DFT results

Compound  Space group  Case  Functional  Remark  Result  lab value
Au$_2$Cu  I4/mmm  -  hybrid DFT (HSE06)  -  density of states within about 0.2 eV of the Fermi level 0.253 states/eV per atom; mean Fermi velocity 12.55 10⁵ m/s  -
anti-PbCl2-type cesium sulfide  -  -  hybrid DFT (HSE06)  -  lattice constant a 8.734 Å; lattice constant b 5.407 Å; lattice constant c 10.49 Å; density 3.994 g/cm³; mean distance to the nearest neighbour 3.451 Å; shortest distance between two atoms 3.433 Å  a = 8.571, b = 5.383, c = 10.385 Å (diffraction, on the paper's own axes), density = 4.15 g/cm³ (pycnometric)
(100) WZnAl$_2$ surface  I$\bar{4}$m2  t$_{film}$ = 3.7 Å  r2SCAN+D3(BJ)  -  surface energy 2.60 J/m2  -
(010) K$_2$S$_2$O$_5$ surface  P2$_1$/m  t$_{film}$ = 9.2 Å  hybrid DFT (HSE06)  -  surface energy 0.27 J/m2  -
La$_2$PtCu$_3$Al$_4$  P$\bar{4}$m2  Al-site Tl (Tl$_{Al}$) (site 2 of 3), 1 in every 16 substituted  rev-vdW-DF2  -  density of states within about 0.4 eV of the Fermi level 0.641 states/eV per atom  -
ZrTiI$_4$  -  sheet  DFT-PBEsol  -  electron affinity 3.82 eV  -
CuBSe$_2$  Pna2$_1$  -  hybrid DFT (HSE06)  -  volume 17.0 Å³/atom  -
Zr$_4$Ni$_7$Ge$_6$  Im$\bar{3}$m  neutral vacant Zr site (Va$_{Zr}$), 34-atom cell, chemical potentials of the pure elements  MACE-MPA-0 (machine-learned potential)  -  formation energy 2.86 eV  -
(11$\bar{2}$0) HgZnSSe surface  R3m  t$_{film}$ = 6.0 Å  DFT (r2SCAN)  -  mean distance to the nearest neighbour 2.388 Å; distance between the film's outermost nuclei 4.753 Å; shortest distance between two atoms 2.289 Å  -
CsRbSb2S4  C2  -  hybrid DFT (HSE06)  -  calculated band gap 2.60 eV  -
(100) Ag$_8$In surface  I4/mmm  t$_{film}$ = 4.3 Å  hybrid DFT (HSE06)  doubtful  work function 4.07 eV  -
(110) HgPb$_2$Br$_4$ surface  C2/m  t$_{film}$ = 12.7 Å  hybrid DFT (HSE06)  -  calculated smallest direct gap 2.557 eV  -
Hf$_2$TaSe$_4$Te$_2$  C2/m  sheet, 1-layer  rVV10  -  work function 4.84 eV  -
AuGa$_5$Te$_8$  C2  Te-site I (I$_{Te}$) (site 2 of 4), 1 in every 16 substituted  hybrid DFT (HSE06)  doubtful  substitution energy 0.55 eV  -
(110) La$_2$CoPtGe$_4$ surface  Amm2  t$_{film}$ = 6.1 Å  hybrid DFT (HSE06)  -  calculated band gap 0.00 eV  -
Bi4Si3O12  I-43d  Te substituting for Si, 1 in 6  rMS-RPBEl  -  calculated widest gap near the Fermi level 2.804 eV; calculated gap between filled and empty levels 2.804 eV  undoped Bi4Si3O12 (I-43d): optical gap = 4.35 eV (single crystal, transmission cut-off wavelength)